PBEsol predicts that tetragonal Sn3Si2Ge (I-4m2) has a theoretical density of 4.913 g/cc, a mean NN distance of 2.568 Å, an a-axis length of 4.246 Å, a c of 18.18 Å, an average distance between Ge and its 4 nearest neighbours of 2.489 Å and an average distance between Si and its 4 nearest neighbours of 2.540 Å.
LDA gives cubic In4As3Sb (P-43m) an empirical Vickers hardness estimate of 3.846 GPa, a polycrystalline P-wave velocity of 3.949 km s⁻¹, a vt (polycrystal) of 2.106 km s⁻¹ and a θD^el of 227.7 K.
PBEsol predicts that a neutral O vacancy (site 2 of 8) in monoclinic Mg2GaAl3O8 (Cm) (relative to the pure elements, supercell of 28 atoms) has a defect formation enthalpy ΔHf of 4.55 eV.
PBEsol gives monoclinic PtNiGeSi (P2_1/m) a density of states within about 0.2 eV of the Fermi energy of 0.364 states/eV per atom.
PBEsol predicts that the (10-10) trigonal AuCdSn2 surface (P-3m1) (film thickness 7.8 Å) has a mean NN distance of 2.782 Å, a slab thickness between the outermost nuclei of 6.144 Å and a shortest nearest-neighbor distance of 2.775 Å.
HSE06@PBE gives the (001) surface of open-framework Si (Si24) (Cmcm) (6.4 Å film, hydrogen-capped) a theoretical minimum direct band gap of 1.395 eV. As measured, bulk Si (Cmcm) has a smallest direct gap of 1.39 eV (powder, optical absorption edge).
PBEsol predicts that an Ag-for-Pt substitution in orthorhombic Hf2IrPtSi2 (Pmc2_1) (substituted fraction x = 1/4) has an a-axis length of 3.867 Å, a lattice constant b of 7.476 Å, a c of 6.510 Å, an avg. dopant–NN distance (4 neighbors) of 2.528 Å and a relative change in volume per atom of 0.575 %.
LAK predicts that the (111) surface of Cs2GeCl6 (Fm-3m) (22.8 Å film) (remark: doubtful: it includes the strain energy of another functional's geometry) has a γ_surf of 0.09 J/m².
PBE+D3(BJ) predicts that a 2D form of InSbTe3 has an electron affinity χ of 5.02 eV.
PBEsol predicts that trigonal InAlN2 (P3m1) has an a-axis length of 3.315 Å and a c of 10.85 Å.
PET-MAD-S 1.6+D3(BJ) (machine-learned potential) predicts that the (010) surface of InScN2 (Pna21) (7.0 Å film) has a γ_surf of 1.80 J/m².
r2SCAN+rVV10 gives a neutral Mo vacancy in monoclinic WMoS3Se (Cm) (36-atom host supercell) a theoretical largest gap near EF of 0.682 eV and a theoretical energy of the lowest unoccupied state relative to the highest occupied state of 0.000 eV.